Simulation summary

With optPBE-vdW, we obtain for Pt2TaSe4Te2 in C2/m a density of states N(E) averaged over approximately EF ± 0.2 eV of 0.751 states/eV per atom.

With DFT (PBEsol), we obtain for Hf4CN in I-4m2 a density of states N(E) averaged over approximately EF ± 0.2 eV of 0.397 states/eV per atom, a Hill shear modulus of 108.3 GPa, a VRH Young's modulus of 270.5 GPa, a C11 of 376.5 GPa, a C12 of 107.9 GPa and a C13 of 94.70 GPa.

With DFT (r2SCAN), we obtain for ScInS2 in R-3m an electron band mass of 0.87 m_e.

With DFT (r2SCAN), we obtain for SnCdGeO4 in Pmc2_1 a unit-cell parameter a of 3.173 Å, a lattice parameter b of 9.360 Å, a lattice parameter c of 6.177 Å, a mass density of 6.657 g/cm^3 and a ⟨dNN⟩ of 2.043 Å.

Calculations on hexagonal diamond silicon (+1.5% biaxial strain in the (0001) plane, other dimensions held) with SCC-DFTB (tight binding) yield a strain energy of 6.821 meV atom⁻¹ and an average in-plane stress (tensile positive) of 3.475 GPa.

Calculations on orthorhombic SiS2 in Ibam (-0.5% uniaxial strain along [100]) with rev-vdW-DF2 yield a strain energy of 0.023 meV atom⁻¹ and an axial stress under uniaxial loading (tensile positive) of -0.025 GPa.

With DFT (PBEsol), we obtain for Pd5Ge7 in I4mm a bulk modulus B0 of 126 GPa.

Calculations on cesium silver bismuth chloride double perovskite in Fm-3m with DFT (PBEsol) yield a unit-cell parameter a of 10.67 Å, a mass density of 4.345 g/cm^3 and a ⟨dNN⟩ of 2.873 Å. Experiment gives it a = 10.775 Å (powder X-ray diffraction at room temperature).